Fe3Ir3Co8 (Cmmm), -3% uniaxial strain along [010] | r²SCAN (remark: doubtful) | average volume per atom: 12 Å³ per atom
MoNbTe8W2 (P3m1, trigonal) | r2SCAN+rVV10 | average volume per atom: 26 Å³ per atom
LaO6Sr2W (C2/m, monoclinic), +1% (001) biaxial strain | CHGNet 0.3.0 (machine-learned potential) | average volume per atom: 16 Å³ per atom
calcite-type CMnO3, under uniaxial strain of -1% in the [0001] direction | PBEsol | average volume per atom: 10 Å³ per atom; vs experiment: unstrained CMnO3 (R-3c): volume = 10.32 Å³/atom (diffraction)
AsBiHf2 (R-3m, rhombohedral) | LDA | average volume per atom: 22 Å³ per atom
HfIn5Pt (P4/mmm, tetragonal) | WC | average volume per atom: 22 Å³ per atom
Al2TaN3O (Immm) | BEEF-vdW | average volume per atom: 12 Å³ per atom
orthorhombic inverse perovskite Ca3OSi (Pnma, orthorhombic), +0.5% (010) biaxial strain | N12 (remark: doubtful) | average volume per atom: 20 Å³ per atom; vs experiment: unstrained Ca3OSi (Pnma): volume = 20.98 Å³/atom (diffraction)
MnNb2O6 (P42/mnm, tetragonal) | PBEsol | average volume per atom: 11 Å³ per atom; vs experiment: MnNb2O6 (Pbcn): volume = 11.73 Å³/atom (diffraction)
BaCaO6Zr2 (P4/mmm, tetragonal) | r²SCAN | average volume per atom: 14 Å³ per atom
Ga3InP4 (P3m1, trigonal) | r2SCAN+rVV10 | average volume per atom: 21 Å³ per atom
AuBaBi (P63/mmc, hexagonal) | LDA | average volume per atom: 31 Å³ per atom; vs experiment: volume = 31.84 Å³/atom (diffraction)
Ge2Si (P63/mmc, hexagonal) | GFN1-xTB (tight binding) | average volume per atom: 18 Å³ per atom
Ba3TaSe6 (C2/m) | r²SCAN | average volume per atom: 32 Å³ per atom
Pd3Al (P63/mmc) | r²SCAN | average volume per atom: 15 Å³ per atom
BGaIn3N5 (R3m, rhombohedral) | r²SCAN | average volume per atom: 13 Å³ per atom